{"compound": "Y5ScRh3Pd3", "space_group": "Imm2", "method": "PBEsol", "E_form [eV per atom]": -0.84}
{"compound": "HfTiMoPd", "space_group": "P4mm", "system": "+3.6% biaxial strain in the (001) plane, other dimensions held", "method": "LDA+SOC", "calculated band gap [eV]": 0.00}
{"compound": "V2Re2S3Te5", "space_group": "P3m1", "system": "on the lattice of Mo2Re2S3Te5", "method": "rVV10", "average nearest-neighbor distance [Å]": 2.602, "average V-site bond length (6 nearest neighbors) [Å]": 2.637}
{"compound": "PbGe6Se3Te4", "space_group": "R3m", "method": "HSE06", "remark": "doubtful: it includes the strain energy of another functional's geometry", "E_form [eV per atom]": -0.14}
{"compound": "InSb3S2Te4", "space_group": "Pm", "system": "+2% biaxial strain in the (001) plane", "method": "HSE06+D3", "largest In–ligand distance in the first coordination shell [Å]": 3.580, "(001) out-of-plane strain [%]": -2.272}
{"compound": "USbAs", "space_group": "P4/nmm", "method": "r²SCAN", "remark": "doubtful", "average volume per atom [Å³/atom]": 25.0, "measured": "volume = 24.32 Å³/atom (diffraction)"}
{"compound": "Ir3Pt4Cu", "space_group": "P4/mmm", "method": "r²SCAN", "E_form [eV per atom]": 0.06}
{"compound": "GaBN2", "space_group": "P-4m2", "system": "+2% uniaxial strain along [110]", "method": "HSE06", "calculated band gap [eV]": 4.30}
{"compound": "Mg2Zr2PdAuIn2", "space_group": "P-4m2", "method": "PBEsol+DMFT", "calculated band gap [eV]": 0.00}
{"compound": "TiBi", "space_group": "P2_13", "system": "on the lattice of ZrBi", "method": "PBEsol+DMFT", "largest screened d-shell local moment in the paramagnetic phase [μB]": 0.269, "max. d-shell μ_inst [μB]": 1.736, "quasiparticle mass enhancement 1/Z": 1.318}
{"compound": "Pd4Zn3Al", "space_group": "I4/mmm", "method": "BLYP", "calculated band gap [eV]": 0.00}
{"compound": "Be3CdHg3S7", "space_group": "R3m", "system": "+1% uniaxial strain along [0001], other dimensions held", "method": "HSE06", "calculated Eg^dir [eV]": 1.128}